* AuPt (space group R-3m), (01-12) surface plane: DFT-r2SCAN r2SCAN-calculated energy of nondissociative adsorption of N₂ -0.36 eV
* La3SiO2N3 (space group Fmm2), (111) surface: DFT-r2SCAN (remark: may be polar) E_surf 1.5 J/m2
* Cu₃SeTe₃V (space group R3m), (10-11) surface plane: r²SCAN+rVV10 depth of the conduction band minimum below the vacuum level in semilocal DFT 3.65 eV, depth of the valence band maximum below the vacuum level in semilocal DFT 4.29 eV
* Zr2BS (space group P63/mmc): DFT-PBEsol net magnetic moment μ 0.0 Bohr magnetons per atom
* V7Pt (space group Im-3m): DFT-r2SCAN shear modulus 57 GPa, Young modulus 156 GPa
* O₇Tb₂Ti₂ (space group Fd-3m): DFT-r2SCAN bulk modulus 207 GPa; vs observed: bulk modulus 206.3 GPa (single crystal, 300 K, resonant ultrasound spectroscopy)
* Mg2MnPd6 (space group P42/mnm): DFT-r2SCAN theoretical density 9.04 g/cc, signed distance to the hull of all other phases (positive above) 20 meV per atom, E_coh per atom 3.99 eV per atom, DOS(EF) 0.34 per eV per atom
* Mg3MoO6 (space group R-3), (11-20) surface: DFT-r2SCAN (remark: from the mean of two faces 0.6 eV apart; about 0.7 eV less on a face of like energy) depth of the valence band maximum below the vacuum level in semilocal DFT 6.77 eV, depth of the conduction band minimum below the vacuum level in semilocal DFT 3.97 eV